face-centered cubic Ti, (110) slab, 5.7 Å film / DFT-PBEsol / calculated bandgap energy: 0.0 eV [measured: bulk Ti (P63/mmc): band gap 0 eV (a metal, no gap)]
rutile GeO₂ (space group P4₂/mnm), neutral missing O atom (VO), 24-atom cell, O-rich / DFT (LDA) / formation enthalpy: 5.2 eV